PBEsol gives FrYS2 (P63/mmc) a theoretical smallest valence-to-conduction band gap at the same k-point of 2.461 eV. LDA+SOC gives Li4RaSb2 (R-3m) (+1% biaxial strain in the (0001) plane) a theoretical smallest valence-to-conduction band gap at the same k-point of 0.795 eV. HSE06 predicts that tetragonal Zn2GeSiN4 (I-42m) (-2% axial strain in the [001] direction) has a theoretical smallest valence-to-conduction band gap at the same k-point of 3.323 eV. PBE0 predicts that monoclinic Ca6SeSTe4 (C2/m) has a theoretical smallest valence-to-conduction band gap at the same k-point of 3.127 eV. HSE06 gives monoclinic Mg3ZnO4 (C2/m) a theoretical smallest valence-to-conduction band gap at the same k-point of 5.632 eV. HSEsol predicts that Hf2ZrTiO8 (Cmm2) has a theoretical smallest valence-to-conduction band gap at the same k-point of 4.367 eV. DD-r²SCANH predicts that rhombohedral TlHF2 (R-3m) has a theoretical smallest valence-to-conduction band gap at the same k-point of 7.692 eV. revPBE0 predicts that Sr2GeO4 (P21/m) has a theoretical smallest valence-to-conduction band gap at the same k-point of 6.104 eV. M06-HF gives rhombohedral MgZnO2 (R3m) (under biaxial strain of -1.5% in the (0001) plane) a theoretical smallest valence-to-conduction band gap at the same k-point of 11.02 eV. As measured, MgZnO2 (alloy, P63mc) has a band gap of 4.5 eV (film). mBJ+SOC predicts that hexagonal LiAuSi2 (P-6m2) has a theoretical smallest valence-to-conduction band gap at the same k-point of 0.715 eV. PBEsol predicts that rhombohedral MgAl2GeO6 (R3) has a theoretical smallest valence-to-conduction band gap at the same k-point of 4.428 eV. SCAN predicts that BaAs (P-6m2) has a theoretical smallest valence-to-conduction band gap at the same k-point of 1.087 eV.